Calculated properties

mBEEF predicts that Cr1 Mo2 N4 V1 (No. 187) has a DOS within ~0.2 eV of E_F of 0.468 states/eV per atom.
r²SCAN+SOC predicts that In3 Sn1 (No. 221) has a volume of 27 Å³ per atom.
r²SCAN+rVV10 gives a copper diselenide(11-20) slab (No. 194) (9.5 Å film) a surface energy γ of 0.5 J m⁻².
HSE06+D3(BJ) predicts that Sn_S in 2H-tungsten disulfide (1 in 16) has a substitution energy of 4.0 eV.
r²SCAN+D3(BJ)-ATM+SOC predicts that P_C in Al1 C2 Ga1 Ta4 (No. 187) (1 in 8) (remark: doubtful: it includes the strain energy of another functional's geometry) has a substitution energy of 2.5 eV.
DD-RSH-CAM predicts that Ag_Cu in Cu2 Ge1 S3 Te1 Zn1 (No. 8) (1 in 8) has a computed widest gap in the density of states around E_F of 1.322 eV and a computed HOMO-LUMO energy gap ΔE_HL of 1.322 eV.
DFT-LDA gives Cu1 Rh3 (No. 187) a computed VBM–CBM gap of 0.0 eV.
rVV10 predicts that Gd_Hf (10-fold site) in Hf3 Te2 (No. 139) (1 in 15) has a substitution energy of 0.7 eV.
vdW-DF3-opt1 predicts that P_B (6-fold site) in B3 Ru2 (No. 194) (1 in 24) has a DOS within ~0.4 eV of E_F of 0.263 states/eV per atom.
PBEsol+DMFT gives neutral V_Pt (site 3 of 4) in Cr1 Nb2 Pt9 (No. 123) (24-atom cell) a largest persistent d-electron local moment in the paramagnet of 4.267 μB and a largest unscreened (instantaneous) d-shell local moment of 4.361 μB.
EV93 gives a Cd1 Mg1 S3 Zn1(10-10) slab (No. 186) (3.4 Å film) an electron affinity χ of 3.1 eV.
DD-r²SCANH predicts that Al4 N5 Sc1 (No. 8) has a computed widest gap in the density of states around E_F of 4.905 eV and a computed HOMO-LUMO energy gap ΔE_HL of 4.905 eV. As measured, Al0.8Sc0.2N (alloy, P63mc) has a band gap of 5.0 eV (film, absorption edge from spectroscopic ellipsometry).
HISS gives tin telluride (No. 69) a DOS within ~0.4 eV of E_F of 0.167 states/eV per atom.
hybrid DFT (HSE06) predicts that a neutral Ru-on-In antisite in Nb2Ru3In (P4/mmm) (24-atom cell) has a DOS within ~0.4 eV of E_F of 0.584 states/eV per atom.
DFT (r2SCAN) predicts that Co4 Mn2 Ta1 V1 (No. 123) has a volume of 13 Å³ per atom.
DFT (PBEsol) predicts that Co1 Fe1 (No. 67) has a magnetic moment per atom of 2.1 μ_B/atom. Experiment gives Co1 Fe1 (CuZn type, Pm-3m) a saturation moment per atom of 2.35 μB (0 K, ordered state).
DFT (PBEsol) predicts that a neutral Mo vacancy (next to 6 Nb and 2 Ta) in TaNb3Mo4 (Pmmm) (32-atom cell, from the pure elements) has a formation energy E_f of 3.3 eV.
AM05 predicts that neutral Sn_Rh in La3 Pt1 Rh2 Sn3 (No. 157) (27-atom cell) has a DOS within ~0.4 eV of E_F of 0.412 states/eV per atom.
DFT (PBEsol) gives neutral V_Hf in Al1 Hf1 Ir2 Sr1 (No. 119) (25-atom cell) a DOS within ~0.4 eV of E_F of 0.466 states/eV per atom.
hybrid DFT (HSE06) gives neutral Pd_P in Ba1 Bi1 P2 Pd4 (No. 123) (32-atom cell) a DOS within ~0.4 eV of E_F of 0.472 states/eV per atom.
MACE-MPA-0 (machine-learned potential) predicts that Ag4 Ca1 P2 (No. 65) has a bulk modulus B of 75 GPa.
PET-MAD-S 1.6 (machine-learned potential) predicts that neutral Ge_Cu (4-fold site) in Cu3 Ge4 La2 Pt1 (No. 115) (30-atom cell, from the pure elements) has a formation energy E_f of 0.4 eV.
HSE06+D3(BJ) gives neutral Se_Mo (next to 1 S and 5 Se) in Mo3 S5 Se5 W2 (No. 8) (30-atom cell) a computed widest gap in the density of states around E_F of 0.484 eV and a computed HOMO-LUMO energy gap ΔE_HL of 0.304 eV.
hybrid DFT (HSE06) gives a (001) slab of aragonite (calcium carbonate) (11.9 Å film) a surface energy γ of 0.6 J m⁻². In experiments on CaCO3 (R-3c), the surface energy is 0.23 J/m² (experimental).
DFT-LDA predicts that Si_C in tetragonal yttrium dicarbide (1 in 16) (remark: doubtful: it includes the strain energy of another functional's geometry) has a substitution energy of 1.4 eV.
HSEsol predicts that a neutral O interstitial in Cs4O5At (I4) (30-atom cell) (remark: doubtful: the average over energy may be far from the value at the Fermi level itself, and can even change the other way) has a DOS within ~0.4 eV of E_F of 0.232 states/eV per atom.
DFT (r2SCAN) gives neutral V_W (next to 4 Nb and 4 W) in Nb1 W3 (No. 225) (32-atom cell) an avg. 1NN radial relaxation around the defect (+ outward, − inward) of -0.048 Å and a largest displacement of a host atom of 0.112 Å.
HISS gives the (10-10) surface of BaTlSb (P63mc) (16.7 Å film) a computed lowest direct band-gap energy E_dir of 0.872 eV.
SCAN+rVV10 predicts that a neutral Ni-on-Sn antisite in Sc5Ni2Sn (Fmmm) (32-atom cell) has a DOS within ~0.4 eV of E_F of 1.114 states/eV per atom.
MACE-MPA-0 (machine-learned potential) predicts that lanthanum disulfide (No. 62) has a volume of 23 Å³ per atom. Experimentally, it has a volume of 22.93 Å³/atom (diffraction).
SG4 gives Cl_Se (site 2 of 4) in Nb1 Se8 W3 (No. 25) (1 in 16) (remark: doubtful: it includes the strain energy of another functional's geometry) a substitution energy of 0.6 eV.
rVV10 predicts that neutral Sn_i in S4 Sn1 Zr1 (No. 12) (36-atom cell, from the pure elements) has a formation energy E_f of 0.5 eV.